DFT results

Calculations on wurtzite InAs [P6_3mc] with DFT (LDA) (remark: without LO-TO splitting) yield a highest optical phonon frequency at Γ of 216 cm-1. Measurements on InAs (P63mc) find a highest zone-centre phonon of 217.2 cm⁻¹ (nanostructure, 78 K, Raman scattering).
Calculations on the Ca-Mg-Ta compound CaMg4Ta [P-6m2] with revPBE yield an average volume per atom of 24.9 Å³/atom.
With CHGNet 0.3.0 (machine-learned potential), we obtain for the lanthanum bismuth lutetium oxide LaBiLu2O6 [Pm] a lowest ω_opt(Γ) (< 0 if imaginary) of -41.91 cm-1.
Calculations on the Mn-Co compound MnCo7 [P4/mmm] ((110) plane strained biaxially by +2%) with DFT (PBE) yield a length of lattice vector c of 2.846 angstrom, a density ρ of 8.375 g/cm³, a ⟨dNN⟩ of 2.438 angstrom, a shortest bond length from Co to its first coordination sphere of 2.427 angstrom, a largest Co–ligand distance in the first coordination shell of 2.509 angstrom and a strain perpendicular to the (110) plane of -1.377 %.